## ordered Sc0.5In0.25Al0.25N in Pm, +1.5% biaxial (010) strain at constant perpendicular cell length
evGW@r2SCAN results
calculated bandgap: 2.97 eV

## PbGe3 in C2/m
HSE06 results
V/N: 27.1 Å^3/atom

## Zn3HgBeS5 in R3m
PET-OMat-S+D3(BJ) (machine-learned potential) results
V/N: 19.5 Å^3/atom

## InB3N4 in Cm, +1% biaxial (001) strain at constant perpendicular cell length
MS1 results
calculated Eg (direct): 0.992 eV

## full-Heusler AlFeCo2, biaxially strained by -1% in the (001) plane
SevenNet-0 (machine-learned potential) results
V/N: 11.5 Å^3/atom

## Cd4Mg3S5Se2 in R3m
HSE06 results
calculated bandgap: 2.57 eV

## CuZnSc4Mg4 in Cmmm
optB86b-vdW results
density of states N(E) averaged over approximately EF ± 0.4 eV: 0.958 states/eV per atom

## B2AsP in P-4m2, SL with (m, n) = (1, 1)
PBEsol results
remark: doubtful
direction-averaged optical dielectric constant: 9.675
static refractive index n(0) averaged over directions: 3.110

## Ca2Pt5AuAl4 in Cmmm, +1.5% uniaxial strain along [001], other dimensions held
PBEsol results
remark: without LO-TO splitting
highest-frequency Γ mode without LO–TO splitting: 403 cm⁻¹

## MgTe in F-43m, -3% biaxial strain in the (111) plane
r2SCAN results
calculated bandgap: 2.98 eV
experimental value: unstrained MgTe (F-43m): band gap = 3.6 eV

## PbCu2MgTe4 in I-42m
PET-OMat-S (machine-learned potential) results
elastic stiffness constant C44: 15.31 GPa
Voigt-Reuss-Hill Poisson ratio ν_VRH: 0.358
polycrystalline longitudinal sound velocity: 3.168 km s⁻¹
polycrystalline transverse sound velocity: 1.489 km s⁻¹
elastic Debye temperature θD: 158.0 K

## LaBN2 in R-3m, biaxially strained by -2.25% in the (10-10) plane
PBEsol results
V/N: 16.0 Å^3/atom
experimental value: unstrained LaBN2 (P-1): volume = 12.64 Å³/atom (diffraction)

## Sn2InCu3Au3Pd3 in P-1
HSE06 results
density of states N(E) averaged over approximately EF ± 0.4 eV: 0.312 states/eV per atom
mixing enthalpy with respect to Pmmm PdAuCuIn and Pmmm PdAuCuSn: -0.153 meV/atom

## InZr2 in P63/mmc
MACE-MPA-0 (machine-learned potential) results
minimum optical phonon frequency ω_min at the Γ point (imaginary modes negative): 67.81 cm⁻¹

## Hf2TiS6 in P-3m1, +1% biaxial strain in the (0001) plane
MACE-MPA-0+D3(BJ) (machine-learned potential) results
minimum optical phonon frequency ω_min at the Γ point (imaginary modes negative): -31.10 cm⁻¹

## ordered Cd0.2Zn0.8Se0.8Te0.2 in Imm2
r2SCAN results
remark: without LO-TO splitting
highest-frequency Γ mode without LO–TO splitting: 228 cm⁻¹